Simulation summary

compound	space group	system	theory	cell volume per atom [Å³/atom]	measured
B2 ScRu	Pm-3m	-	PBEsol	16	volume = 16.43 Å³/atom (diffraction)
fcc Ca	Fm-3m	-3% biaxial strain in the (001) plane	PBE+D3(BJ)	39	unstrained Ca (Fm-3m): volume = 43.93 Å³/atom (298 K, diffraction)
Nowotny–Juza LiMgAs	-	external pressure of 10 GPa	PBEsol	17	-
rhombohedral PbMgSeTe	R3m	-	PBEsol	27	-
rock salt strontium monosulfide	-	external pressure of 2 GPa	PET-OMat-S (machine-learned potential)	27	SrS (Fm-3m) at ambient pressure: volume = 27.27 Å³/atom (diffraction)
hexagonal Ni3Cu3Sn2	P-6m2	-	r²SCAN	13	-
tetragonal ordered Cd0.5Hg0.5S	P-4m2	-	LDA	24	-
β-molybdenum diboride	R-3m	-	PBEsol	9	MoB2 (P6/mmm): volume = 8.36 Å³/atom (diffraction)
tetragonal NbSiC2	P-4m2	-	PET-OMAD-S (machine-learned potential)	12	-
cubic ScAuGe	F-43m	-	PET-OMat-S+D3(BJ) (machine-learned potential)	20	ScAuGe (P63mc): volume = 18.34 Å³/atom (diffraction)
AlB2-type tantalum diboride	P6/mmm	-	PBEsol	9	volume = 8.90 Å³/atom (diffraction)
CoSbS	P213	-	PBEsol	16	CoSbS (Pmn21): volume = 17.15 Å³/atom (diffraction)
calcite-type scandium orthoborate	R-3c	external pressure of 4.5 GPa	r²SCAN	10	ScBO3 (R-3c) at ambient pressure: volume = 9.93 Å³/atom (diffraction)
antifluorite dipotassium telluride	-	external pressure of 1.5 GPa	PBE+D4	42	K2Te (Fm-3m) at ambient pressure: volume = 45.15 Å³/atom (diffraction)
Au2Bi	Fd-3m	at 2 GPa	LDA	20	Au2Bi (Fd-3m) at ambient pressure: volume = 20.87 Å³/atom (diffraction)
sellaite (magnesium difluoride)	-	+2% [001] uniaxial strain	PBEsol	11	unstrained MgF2 (P42/mnm): volume = 10.87 Å³/atom (diffraction)
4H-ZnS	P63mc	started as P63mc	PBE	20	volume = 19.81 Å³/atom (4-layer polytype, diffraction)
trigonal TaGaN2	P3m1	-	PBEsol	12	-
HfRh3	Pm-3m	-	r²SCAN	15	volume = 14.96 Å³/atom (diffraction)
tetragonal lanthanum oxide chloride	P4/nmm	external pressure of 4.5 GPa	PBEsol+D3	18	LaOCl (P4/nmm) at ambient pressure: volume = 19.46 Å³/atom (diffraction)
face-centered cubic iridium	-	external pressure of 2.5 GPa	r²SCAN	14	Ir (Fm-3m) at ambient pressure: volume = 14.15 Å³/atom (diffraction)
face-centered cubic aluminium	-	-2% [001] uniaxial strain	PET-OMAD-S (machine-learned potential)	16	unstrained Al (Fm-3m): volume = 16.41 Å³/atom (diffraction)
MgGeP2	I-42d	-	PET-OMAD-S (machine-learned potential)	22	-
trigonal TiNbSi	P3m1	-	PBE	17	-
tetragonal dipotassium tetrafluorozincate	I4/mmm	-	LDA	14	volume = 15.42 Å³/atom (diffraction)
zinc blende Si0.5Ge0.5	F-43m	external pressure of 0.5 GPa	Tersoff (force field)	21	-
GeO2	I41/amd	-	revPBE+D3(BJ)	11	GeO2 (P42/mnm): volume = 9.26 Å³/atom (diffraction)
rock salt boron nitride	-	-	GFN1-xTB (tight binding)	5	BN (F-43m): volume = 5.91 Å³/atom (diffraction)
cubic TiFe	Pm-3m	-	LDA	12	volume = 13.18 Å³/atom (diffraction)
cubic CuZn	Fd-3m	-	PET-OMat-S (machine-learned potential)	13	CuZn (Pm-3m): volume = 12.77 Å³/atom (diffraction)
Heusler LiPd2Ge	-	-	AM05	13	-
rock salt lutetium monosulfide	-	biaxial ε∥ = +0.75%, (001) plane	PET-OMat-S (machine-learned potential)	20	unstrained LuS (Fm-3m): volume = 19.21 Å³/atom (diffraction)